Simulation summary

[r²SCAN] AlMgSc3 (Cmcm, No. 63): volume = 21.8 Å³/atom
[r2SCAN+rVV10] Rb5OBr (C2/c, No. 15): volume = 51.1 Å³/atom
[r²SCAN] La21Mn8C12Bi7 (Fm-3m, No. 225): volume = 24.5 Å³/atom; vs experimental value: volume 23.86 Å³/atom (295 K, diffraction)
[r2SCAN+rVV10] Ag2CeBa2Se5 (C2/m, No. 12): volume = 28.1 Å³/atom
[r2SCAN+rVV10] AcKS2 (R-3m, No. 166): volume = 30.7 Å³/atom
[r²SCAN] AuSc2Se (R-3m, No. 166): volume = 21.0 Å³/atom
[r²SCAN] filled skutterudite Fe4BaSb12: volume = 23.3 Å³/atom
[r²SCAN] Cu5Au (Amm2): volume = 12.6 Å³/atom
[r2SCAN+U] RhNiLi2O4 (P2/m, No. 10): volume = 9.0 Å³/atom
[r²SCAN] Ag3In4 (P6/mmm): volume = 21.7 Å³/atom
[r²SCAN] AlPtPdMn (F-43m, No. 216): volume = 14.6 Å³/atom
[r²SCAN] Pt3V2S8 (Pbam): volume = 19.2 Å³/atom
[r²SCAN] CuZn2 (Cmcm): volume = 13.0 Å³/atom
[r²SCAN] Ba5Zn4Al (P4/mmm): volume = 34.3 Å³/atom
[r²SCAN] Ga4Zn3RhLa2 (P-4m2, No. 115): volume = 19.3 Å³/atom
[r2SCAN+rVV10] ScBaTe2 (R-3m, No. 166): volume = 32.4 Å³/atom
[r2SCAN+rVV10] Rb2S3 (Cmc21): volume = 29.5 Å³/atom; vs experimental value: volume 30.28 Å³/atom (diffraction)
[r²SCAN] Na2U2HfS6 (C2/m): volume = 24.6 Å³/atom
[r²SCAN] Tl3YB2O6 (P-3m1, No. 164): volume = 15.9 Å³/atom
[r²SCAN] TbOF (R-3m, No. 166): volume = 13.3 Å³/atom
[r2SCAN+rVV10] C13H12FNO4 (P-1, No. 2): volume = 9.2 Å³/atom
[r²SCAN] Zr2CuAl5 (Pbam): volume = 16.6 Å³/atom
[r²SCAN] Al5Cu7Zr (Imm2, No. 44): volume = 13.6 Å³/atom
[r2SCAN+rVV10] PuCa2RbCl8 (P2/m, No. 10): volume = 30.2 Å³/atom
[r²SCAN] AlCrRu2 (P4/mmm, No. 123): volume = 13.2 Å³/atom
[r²SCAN] Zn2Cu3 (R-3m, No. 166): volume = 12.3 Å³/atom
[r²SCAN] PuRhH4 (Cmcm): volume = 9.7 Å³/atom
[r²SCAN] Na6W6O25Se2 (C2, No. 5): volume = 13.2 Å³/atom; vs experimental value: volume 13.12 Å³/atom (298 K, diffraction)
[r2SCAN+rVV10] C20H40Cl2CoN8O6 (P-1, No. 2): volume = 9.1 Å³/atom
[r2SCAN+U] Li6FeV(CO3)2(PO4)2 (Pm): volume = 10.2 Å³/atom
[r²SCAN] Ru3NbY2 (Cmmm, No. 65): volume = 18.2 Å³/atom
[r²SCAN] Ti2S3 (P-31c): volume = 17.7 Å³/atom